Calculated properties

We ran HISS on the tetragonal MoO2 (110) surface (6.5 Å film) and found that its maximum atom-resolved spin moment is 1.277 Bohr magnetons. We ran optB88-vdW on CaCoS2O8 in C2/m and found that its maximum atom-resolved spin moment is 2.621 Bohr magnetons. When Mg3MnO4 in Pmmm is calculated with PBEsol+SOC, the maximum atom-resolved spin moment is 4.318 Bohr magnetons and the largest orbital moment magnitude on any atom is 0.001 Bohr magnetons. When barium lanthanum ruthenium oxide (Ba2LaRuO6) in P-1 is calculated with PBEsol+SOC (remark: not the ground state), the maximum atom-resolved spin moment is 1.934 Bohr magnetons and the largest orbital moment magnitude on any atom is 0.030 Bohr magnetons. In the lab, Ba2LaRuO6 (P-1) shows an ordered moment of 1.96 μB (powder, for Ru, neutron diffraction). When cesium iron oxide (Cs4FeO3) in P-1 is calculated with r2SCAN+rVV10, the maximum atom-resolved spin moment is 3.288 Bohr magnetons. When Re incorporated on the Ge sublattice in LiNbO3-type ZnGeO3 in R3c (1 in 8) is calculated with DFT-HSE06 (remark: doubtful: differences from other cells or methods may come from unequal k-meshes, smearings or other settings), the maximum atom-resolved spin moment is 1.738 Bohr magnetons. When SrCo2O3 in Cmmm is calculated with DFT-HSE06, the maximum atom-resolved spin moment is 0.934 Bohr magnetons. When Mn substituting for Fe (next to 4 Fe and 4 Si) in Fe3Si in Fm-3m (16.7% Mn) is calculated with DFT-HSE06, the maximum atom-resolved spin moment is 3.759 Bohr magnetons. When a (10-10)-oriented surface of titanium manganese oxide (TiMn2O6) in P-31m (12.4 Å film) is calculated with DFT-r2SCAN (remark: not the ground state), the maximum atom-resolved spin moment is 2.572 Bohr magnetons. When the intermetallic RuCo2Ni (11-20) surface in P-6m2 (6.4 Å film) is calculated with DFT-HSE06 (remark: doubtful: the run may have ended in a false, metastable or unconverged electronic or spin state), the maximum atom-resolved spin moment is 2.225 Bohr magnetons. We ran HISS on Fe incorporated on the Pd sublattice (site 3 of 4) in intermetallic Pd9NiIn2 in P4/mmm (1 in 18) and found that its maximum atom-resolved spin moment is 3.601 Bohr magnetons. When the (110) surface of USeTe in Pnma (7.3 Å film) is calculated with vdW-DF2, the maximum atom-resolved spin moment is 2.323 Bohr magnetons. When Cl incorporated on the O sublattice in Ca3BSbO3 in P63/mmc (1 in 18) is calculated with r2SCAN+D3(BJ)-ATM, the maximum atom-resolved spin moment is 0.028 Bohr magnetons. We ran DD-RSH-CAM on rubidium potassium manganese fluoride (RbKMn2F6) in I-42m (remark: not the ground state) and found that its maximum atom-resolved spin moment is 4.727 Bohr magnetons. We ran HSE12s on a (110)-oriented surface of gadolinium chromium oxide (GdCrO4) in I41/amd (7.6 Å film) and found that its maximum atom-resolved spin moment is 6.970 Bohr magnetons. We ran PBEsol+U+SOC on Sn incorporated on the vanadium sublattice in strontium vanadium oxide (Sr3V2O8) in R-3m (25% Sn) (remark: doubtful: the cell's symmetry or starting geometry may have kept it from a lower structure) and found that its maximum atom-resolved spin moment is 0.265 Bohr magnetons. When the α-PbCl2-type MnF2 (010) surface (10.5 Å film) is calculated with r2SCAN+rVV10 (remark: not the ground state), the maximum atom-resolved spin moment is 4.429 Bohr magnetons. We ran DFT-r2SCAN on a (110)-oriented surface of vanadium oxide (VO2) in Cmcm (14.0 Å film) and found that its maximum atom-resolved spin moment is 1.513 Bohr magnetons. We ran DFT-PBEsol on barium iron fluoride (BaFe2F8) in C2 and found that its maximum atom-resolved spin moment is 3.923 Bohr magnetons. When a (100)-oriented surface of lead hafnium ruthenium oxide (Pb2HfRuO6) in I4/m (11.3 Å film) is calculated with TM, the maximum atom-resolved spin moment is 1.325 Bohr magnetons. When a 2D slab of MnC2O6 in R-3 (4 layers) is calculated with r2SCAN+rVV10, the maximum atom-resolved spin moment is 2.693 Bohr magnetons. When K2FeO6I in Fm-3m is calculated with DFT-r2SCAN (remark: not the ground state), the maximum atom-resolved spin moment is 4.045 Bohr magnetons. We ran DFT-PBEsol on MgVO3 in Cmcm and found that its maximum atom-resolved spin moment is 0.754 Bohr magnetons. When orthorhombic perovskite LaMnO3 is calculated with optPBE-vdW, the maximum atom-resolved spin moment is 3.613 Bohr magnetons. Experimentally, it has an ordered moment of 3.7 μB (orthorhombic, for Mn, 4.2 K). When strontium iridium oxide (Sr3IrO6) in P21/c is calculated with DFT-PBEsol (remark: not the ground state; doubtful: two programs disagree under PBEsol), the maximum atom-resolved spin moment is 1.287 Bohr magnetons. We ran r2SCAN+rVV10 on rhombohedral CrCl3 in R-3 and found that its maximum atom-resolved spin moment is 2.955 Bohr magnetons. In experiments on it, the ordered moment is 2.86 μB (for Cr, at 5.5 K, by neutron diffraction, on a single crystal). We ran DFT-PBEsol on cesium potassium osmium oxide (Cs2K2OsO4) in C2/m and found that its maximum atom-resolved spin moment is 0.894 Bohr magnetons. We ran DFT-PBEsol on a neutral O vacancy (next to 1 Mo) in Sr4MoAlO8 in Cmmm (28-atom cell) (remark: doubtful: differences from other cells or methods may come from unequal k-meshes, smearings or other settings) and found that its maximum atom-resolved spin moment is 1.032 Bohr magnetons. When a (11-20)-oriented surface of lanthanum nickel titanium oxide (La2NiTiO6) in R-3 (8.3 Å film) is calculated with HISS (remark: not the ground state), the maximum atom-resolved spin moment is 1.755 Bohr magnetons. When a (001)-oriented surface of indium nickel oxide (InNiO3) in Pnma (5.1 Å film) is calculated with DFT-HSE06, the maximum atom-resolved spin moment is 0.953 Bohr magnetons. When Sb incorporated on the Mg sublattice in orthorhombic MgSiN2 in Pna21 (25% Sb) is calculated with DFT-HSE06 (remark: doubtful), the maximum atom-resolved spin moment is 0.145 Bohr magnetons. We ran DFT-r2SCAN on the (001) surface of CuZrF6 in C2/m (12.4 Å film) and found that its maximum atom-resolved spin moment is 0.832 Bohr magnetons.